First-principles data

- calcium ferrite-type CaAl2O4 (Pnma), (111) surface: r²SCAN surface formation energy 1.66 J m-2
- half-Heusler ZrRuSb: r2SCAN+rVV10 average volume per atom 20.8 Å³ per atom
- Zn15PdO16 (P1), (010) surface: r²SCAN surface formation energy 1.04 J m-2
- InGaAsP (R3m): r²SCAN calculated density 4.97 g/cm³, energy relative to competing phases 90 meV per atom, atomization energy per atom 3.24 eV per atom
- Mg2BiN (R-3m), neutral missing N atom (VN), N-rich: r²SCAN defect formation enthalpy ΔH_f 2.53 eV
- Ba3AlAs3 (Cmce), (001) surface: r²SCAN ionization energy 2.91 eV
- Na3MoO4 (Pmn21): r2SCAN+U+rVV10 net spin moment 0.00 μB/atom
- Cs3PbSb3 (Cm): r2SCAN+rVV10 incompressibility 19 GPa
- HfZn2Al (P4/mmm), (001) surface: r²SCAN surface formation energy 1.81 J m-2
- Ag2SnTeS2 (Imm2), neutral missing Ag atom (VAg), Ag-rich: r2SCAN+rVV10 defect formation enthalpy ΔH_f 0.62 eV
- scheelite SrWO4 (I41/a), (001) surface: the study of adsorption in HSE06 (starting from r2SCAN's structures) ΔE_ads(CO) at the HSE06 level -0.21 eV, ΔE_ads(H2O) at the HSE06 level -0.68 eV, HSE06 adsorption energy difference (CO minus H2O) 0.47 eV
- Li4Ni3Fe3Sn2O16 (Cm): r2SCAN+U maximum magnetic moment on an individual atom 3.97 μB, saturation magnetization 0.49 T, FM stabilisation energy against the most favourable competing order -8 meV per magnetic atom
- CaRh2O4 (Pnma): r²SCAN average volume per atom 10.8 Å³ per atom; vs experiment: volume 10.48 Å³/atom (diffraction)
- Ca7GeRu16O48 (Cm): r²SCAN ΔH_f -1.58 eV per atom
- ThSe (Fm-3m): r²SCAN ΔH_f -1.72 eV per atom
- SrInBi2 (P4/mmm), (111) surface: r2SCAN+rVV10 surface formation energy 0.52 J m-2
- Y2GaSi (P21/m): r²SCAN (remark: the magnetic order is undecided) maximum magnetic moment on an individual atom 0.10 μB, saturation magnetization 0.00 T, abs(P(E_F)) 0.00 %, FM stabilisation energy against the most favourable competing order -4 meV per magnetic atom
- CaSnF6 (R-3): r²SCAN average volume per atom 17.1 Å³ per atom
- AlB2-type ZrB2 (P6/mmm), (10-11) surface: r²SCAN surface formation energy 2.94 J m-2
- V5SiC2 (Cmcm): r²SCAN G 143 GPa, Young's modulus (Y) 355 GPa
- KNi4Sb2 (R-3m), (0001) surface: r²SCAN E_ads(O) from r2SCAN 0.20 eV
- ZrFe3Si2 (C2/m), (20-1) surface: r²SCAN surface formation energy 2.15 J m-2
- La5In2 (C2/c): r²SCAN net spin moment 0.00 μB/atom
- CdCN2 (R-3m): the study of doping limits (r2SCAN, against HSE06's band edges) CBM energy minus n-type Fermi-level pinning energy 1.03 eV, p-type doping limit above the VBM 0.53 eV, larger of the n-type and p-type doping limits 1.03 eV
- CuHgTe2 (I-42d), (100) surface: r2SCAN+rVV10 surface formation energy 0.46 J m-2
- GaTaO3 (C2/m): HSE net spin moment 0.00 μB/atom
- LiIn2PSe2 (I-4m2): r2SCAN+rVV10 lowest E_f (antisite pair) 1.00 eV
- Nb7Rh (R-3m), (11-20) surface: r²SCAN (remark: on the Nb3Rh side of (11−20), with the saddle 2.33 eV below the gas) N2 dissociation barrier starting from the gas-phase molecule at the r2SCAN level 0.00 eV
- YTe3 (Cmcm): rev-vdW-DF2 net spin moment 0.00 μB/atom
- Zr2AlN (P63/mmc), interstitial Cu: r²SCAN Cu–host binding energy for a single guest atom 0.42 eV, partial atomic volume of a single added Cu atom 5.5 Å^3, difference in total cell magnetic moment (with minus without one interstitial Cu atom) 0.00 μB
- LiYNi2Ge2 (P-3m1): r²SCAN equilibrium crystal shape (ECS) elongation 1, ECS flatness 1.08, relative area of the most exposed facet family in the Wulff construction 32 %, mean surface energy of the equilibrium morphology 1.327 J m-2, energy of formation for a particle 5 nanometres in size -0.479 eV per atom, particle sphericity from the Wulff construction 0.95
- Ag4CdGe2S7 (Cc): r2SCANh computed E_g 1.83 eV